According to DFT-r2SCAN, a neutral vacancy on the O sublattice in rhombohedral Na2BiNbO6 (R3, No. 146) (in the oxygen-rich limit) has a defect formation energy of 1.13 eV. At the DFT-r2SCAN level, Ta3Si (P42/n) shows a density of 14.12 g/cm³, an energy above competing phases of -22 meV/atom, a cohesive energy of 7.62 eV/atom and a states at Fermi level of 0.49 per eV per atom. When it is measured, the density is 14.11 g/cm³ (PTi3 type). At the r2SCAN+rVV10 level, hexagonal CsTbS2 (P6_3/mmc, No. 194) (remark: 4f moments left out) shows a net moment of 0.00 μB/atom. According to DFT-HSE06, ZnScGaO4 (P2/m) has a computed band gap of 4.25 eV. According to DFT-r2SCAN, a (112) slab of orthorhombic CaPtAl (Pnma, No. 62) has a surface energy of 1.05 J/m2. According to DD-RSH-CAM, AlP (P63) has a computed band gap of 2.98 eV. In experiments on AlP (zincblende, F-43m), the band gap is 2.52 eV (300 K, indirect). At the DFT-r2SCAN level, orthorhombic HfAs2 (Pnma, No. 62) shows a volume of 18.8 Å³/atom. According to DFT-r2SCAN, CaCu2 (Imma) has a density of 5.09 g/cm³, a cohesive energy of 3.38 eV/atom and a states at Fermi level of 0.364 per eV per atom. According to PBEsol ΔSCF, scaled to measurement, KGd(CO3)2 (C2/c) (remark: in a strongly distorted host) has an estimated energy of Ce³⁺'s lowest 4f-5d absorption of 3.77 eV. According to DFT-HSE06, Sn3GeSe4 (Pm) has a computed band gap of 0.95 eV. According to G0W0@r2SCAN (with r2SCAN's spin-orbit coupling added), rhombohedral RbBiS2 (R-3m, No. 166) has a computed least direct gap by G0W0 with spin-orbit coupling of 2.09 eV and a computed excess of the least direct gap over the band gap by G0W0 with spin-orbit coupling of 0.36 eV. According to DFT-r2SCAN, BeB10C4 (C2) has a density of 2.59 g/cm³, an energy above competing phases of 140 meV/atom and a cohesive energy of 6.42 eV/atom. According to DFT-r2SCAN, a (120) slab of tetragonal Nb4VS4 (I4/m, No. 87) (remark: perhaps lowered by a distortion) has a surface energy of 0.93 J/m2. According to DFT-r2SCAN, orthorhombic Ru7IrB16 (Pmm2, No. 25) has an energy of formation of -0.29 eV/atom. According to DFT-r2SCAN, hexagonal RbZr4O2N3 (P6_3/mmc, No. 194) has a volume of 13.3 Å³/atom. At the DFT-r2SCAN level, a neutral vacancy on the B sublattice in hexagonal Be3B2N4 (P6_3mc, No. 186) (in the boron-rich limit) shows a defect formation energy of 6.07 eV. At the DFT-r2SCAN level, Ti2CoSi2 (C2/m) shows a density of 5.08 g/cm³, an energy above competing phases of 22 meV/atom, a cohesive energy of 5.43 eV/atom and a states at Fermi level of 0.47 per eV per atom. According to DFT-HSE06, monoclinic Zn24Se6S17 (Pm, No. 6) has a computed least direct gap of 2.85 eV. At the DFT-r2SCAN level, tetragonal TiCoGa4Al (P4/mmm, No. 123) shows a shear modulus of 67 GPa and a Young's modulus of 170 GPa. According to r2SCAN+rVV10, a (111) slab of cubic Th2InSb (Fm-3m, No. 225) has a surface energy of 0.95 J/m2. According to r2SCAN+rVV10, RbNaInAlF6 (F-43m) has a volume of 13.9 Å³/atom. At the r2SCAN+rVV10 level, hexagonal AlAs (P6_3mc, No. 186) shows a volume of 22.7 Å³/atom. Experimentally, AlAs (F-43m) has a volume of 22.67 Å³/atom (diffraction). According to r2SCAN+rVV10, rhombohedral Ba16OTe15 (R3m, No. 160) has a net moment of 0.00 μB/atom. At the DFT-r2SCAN level, a (010) slab of orthorhombic GeB4O7 (Pmn2_1, No. 31) shows a surface energy of 0.52 J/m2. According to DFT-r2SCAN, orthorhombic BaV4C4 (Cmcm, No. 63) has a largest atomic moment of 0.06 μB, a magnetisation of 0.00 T and a size of the spin polarisation at Fermi level of 0.00 %. According to DFT-r2SCAN, a (101) slab of tetragonal NbV3Re4 (I4/mmm, No. 139) has a work function of 4.06 eV. At the DFT-r2SCAN level, orthorhombic Ac2NiN (Cmcm, No. 63) shows an energy of formation of -0.73 eV/atom. According to r2SCAN+rVV10, monoclinic (CO2)(TeF6)2 (C2/m, No. 12) has a net moment of 0.00 μB/atom. According to r2SCANh, triclinic Ag16Hg8PdGe8S31 (P1, No. 1) has a volume of 22.9 Å³/atom. At the DFT-r2SCAN level, a (210) slab of cubic CoNiAl2 (Fm-3m, No. 225) shows a work function of 4.44 eV. According to r2SCAN+rVV10, orthorhombic ZnGaGeAs3 (C222_1, No. 20) has a bulk modulus of 73 GPa. At the DFT-r2SCAN level, hexagonal HfWC2 (P6_3/mmc, No. 194) shows a volume of 11.3 Å³/atom.